(100)-oriented Si2CGe surface (P-4m2), 8.7 Å thick film by GGA-PBEsol => work function 4.46 eV
Sc2Ni2Sn (P4/mbm) by PET-OMat-S (machine-learned potential) => formation energy -0.62 eV per atom
α-cristobalite-like CO2 (P41212), (001) surface, 12.7 Å film by r2SCAN+D3(BJ) => electron affinity 3.12 eV
SrCaIr2O6 (Amm2) by GGA-PBE => net magnetic moment 0.07 μB per atom
wurtzite AlN by DFT-LDA => calculated band gap 4.21 eV [experiment: band gap 5.9 eV]
InGa2Al2Sb5 (Cm) by GGA-PBE => lattice constant a 7.722 Å, lattice constant b 4.463 Å, lattice constant c 18.43 Å
(11-20)-oriented TaPbSe2 surface (P-6m2), 7.0 Å thick film by GGA-PBE => mean distance to the nearest neighbour 2.663 Å, distance between the film's outermost nuclei 5.477 Å, shortest distance between two atoms 2.462 Å
WSi2, (110) film, about 11 Å thick, with Ta for the outermost W by GGA-PBEsol => density of states within about 0.2 eV of the Fermi level 0.528 states/eV per atom
Ga2Al2N3As (Cm) by GGA-PBE => density of states within about 0.4 eV of the Fermi level 0.056 states/eV per atom
(11-20)-oriented RuCo3Ni2 surface (P3m1), 3.8 Å thick film by PET-OMat-S (machine-learned potential) => surface energy 2.51 J/m²
ScAlO3 (R32) by GGA-PBE => lattice constant a 5.111 Å, lattice constant c 13.71 Å
(001)-oriented TiAl2 surface (I4_1/amd), 6.0 Å thick film by GGA-PBE => density of states within about 0.2 eV of the Fermi level 0.426 states/eV per atom
Zr2CoNiIn (Cmmm) by GGA-PBEsol => volume 16.6 Å³ per atom
4H-SnS2 (P6_3mc) by DFT-LDA (remark: doubtful: it includes the strain energy of another functional's geometry) => formation energy -0.49 eV per atom [experiment: SnS2 (hexagonal, P-3m1): formation enthalpy -153.6 kJ/mol, or -0.5307 eV/atom (298.15 K)]
ZrMn4Al8 (I4/mmm) by r²SCAN => density of states within about 0.4 eV of the Fermi level 0.534 states/eV per atom
Sn3Ge3N8 (R-3m), Cr-on-Ge substitution (Cr_Ge) (4-fold site), site fraction 1/6 by r²SCAN => largest spin moment on one atom 1.994 μB
AlIn2Ga9N12 (Cm) by GFN1-xTB (tight binding) => longitudinal speed of sound in a polycrystal 5.376 km/s, transverse speed of sound in a polycrystal 2.922 km/s, elastic Debye temperature 407.5 K
Nb3B2 (P4/mbm), Ta-on-Nb substitution (Ta_Nb) (6-fold site), site fraction 1/18 by r²SCAN => density of states within about 0.4 eV of the Fermi level 0.300 states/eV per atom
HfPtSe4 (C2/m), isolated sheet, 1-layer-thick film by DFT-LDA => ionization potential 5.52 eV
CdZnAl3GaO8 (R3m) by PBEsol+U => mean electron effective mass 0.30 electron masses
BaPbHf2O6 (I4mm) by DFT-LDA => density 9.560 g/cm³, mean distance to the nearest neighbour 2.162 Å, lattice constant a 5.796 Å, lattice constant c 8.248 Å, mean distance from Hf to its 6 nearest neighbours 2.058 Å
CdZnSe2 (P3m1) by DFT-LDA => calculated smallest direct gap 0.532 eV [experiment: CdZnSe2 (alloy, F-43m): band gap 2.1 eV (experimental value quoted from Adachi's 2009 compilation)]
Rb2AgBiBr6 (P4/mmm) by GGA-PBEsol (remark: doubtful) => density of states within about 0.4 eV of the Fermi level 0.100 states/eV per atom
(11-20)-oriented SrAlGe surface (P-6m2), 10.7 Å thick film by GGA-PBEsol => work function 3.79 eV